{"formula": "PtHfS2Se2", "sg": "Pm", "case": "shear strain of +4.5% between the [010] and [100] directions", "xc": "r2SCAN+rVV10", "remark": "without LO-TO splitting", "highest phonon wavenumber at q = 0 (without LO–TO splitting) [cm⁻¹]": 333}
{"formula": "B2 RuSc", "xc": "DFT (PBE)", "remark": "without LO-TO splitting", "highest phonon wavenumber at q = 0 (without LO–TO splitting) [cm⁻¹]": 210}
{"formula": "AlBP2", "sg": "P-4m2", "xc": "r2SCAN meta-GGA", "remark": "without LO-TO splitting", "highest phonon wavenumber at q = 0 (without LO–TO splitting) [cm⁻¹]": 672}
{"formula": "ThNi2", "sg": "P6/mmm", "case": "on the lattice of ThCu2", "xc": "MACE-MPA-0 (machine-learned potential)", "remark": "without LO-TO splitting", "highest phonon wavenumber at q = 0 (without LO–TO splitting) [cm⁻¹]": 121}
{"formula": "Sc3GaAs4", "sg": "P3m1", "xc": "r2SCAN meta-GGA", "remark": "without LO-TO splitting", "highest phonon wavenumber at q = 0 (without LO–TO splitting) [cm⁻¹]": 277}
{"formula": "half-Heusler BiCoZr", "case": "ε_[110] = +1.5%, uniaxial", "xc": "DFT (PBEsol)", "remark": "without LO-TO splitting", "highest phonon wavenumber at q = 0 (without LO–TO splitting) [cm⁻¹]": 224}
{"formula": "AlTaO4", "sg": "I-4m2", "case": "-3% biaxial strain in the (001) plane, other dimensions held", "xc": "DFT (PBE)", "remark": "without LO-TO splitting", "highest phonon wavenumber at q = 0 (without LO–TO splitting) [cm⁻¹]": 815}
{"formula": "beta-cobalt aluminide", "case": "(001) plane strained biaxially by +1%, remaining dimensions unchanged", "xc": "CHGNet 0.3.0 (machine-learned potential)", "remark": "without LO-TO splitting", "highest phonon wavenumber at q = 0 (without LO–TO splitting) [cm⁻¹]": 216}
{"formula": "NbTa2C3", "sg": "P-62m", "xc": "PET-OMat-S (machine-learned potential)", "remark": "without LO-TO splitting", "highest phonon wavenumber at q = 0 (without LO–TO splitting) [cm⁻¹]": 769}
{"formula": "K2PbSnBr6", "sg": "P4/mmm", "xc": "PET-OMat-S (machine-learned potential)", "remark": "without LO-TO splitting", "highest phonon wavenumber at q = 0 (without LO–TO splitting) [cm⁻¹]": 153}
{"formula": "molybdenum ditelluride", "case": "ultrathin sheet, ΔL/L_0 = +1.6% along the in-plane direction orthogonal to a shortest lattice vector, other dimensions clamped", "xc": "DFT (PBEsol)", "remark": "without LO-TO splitting", "highest phonon wavenumber at q = 0 (without LO–TO splitting) [cm⁻¹]": 294}
{"formula": "C15 CaAl2", "sg": "Fd-3m", "xc": "DFT (PBEsol)", "remark": "without LO-TO splitting", "highest phonon wavenumber at q = 0 (without LO–TO splitting) [cm⁻¹]": 360}
{"formula": "ordered YSc0.5In0.5N2", "sg": "I4/mmm", "case": "-2% (110) biaxial strain", "xc": "DFT (PBE)", "remark": "without LO-TO splitting", "highest phonon wavenumber at q = 0 (without LO–TO splitting) [cm⁻¹]": 552}
{"formula": "CdBe3S3Se", "sg": "R3m", "xc": "r2SCAN meta-GGA", "remark": "without LO-TO splitting", "highest phonon wavenumber at q = 0 (without LO–TO splitting) [cm⁻¹]": 623}
{"formula": "Cd2Zr", "sg": "Fd-3m", "xc": "DFT (PBEsol)", "remark": "without LO-TO splitting", "highest phonon wavenumber at q = 0 (without LO–TO splitting) [cm⁻¹]": 252}
{"formula": "anatase titanium dioxide", "case": "-3% (110) biaxial strain", "expt.": "unstrained TiO2 (anatase, I41/amd): highest zone-centre phonon 639 cm⁻¹ (powder, Raman)", "xc": "DFT (PBEsol)", "remark": "without LO-TO splitting", "highest phonon wavenumber at q = 0 (without LO–TO splitting) [cm⁻¹]": 643}